compound & space group & system & observed & theory & remark & V/N [Å^3/atom] \\
\hline
GaSb & - & +1.5% uniaxial strain along [110] & - & PBE & - & 30.2 \\
LiFeAs & P4/nmm & - & volume 14.94 Å³/atom (100 K, diffraction) & SevenNet-l3i5 (machine-learned potential) & doubtful: it relaxed to a cell whose proportions differ from the given one's by over 8% & 15.1 \\
tetragonal SrAl$_{2}$TiO$_{6}$ & #121 & - & - & PBEsol & - & 9.8 \\
rhombohedral InScZnO$_{4}$ & #160 & -2% uniaxial strain along [11-20] & - & LDA & - & 12.2 \\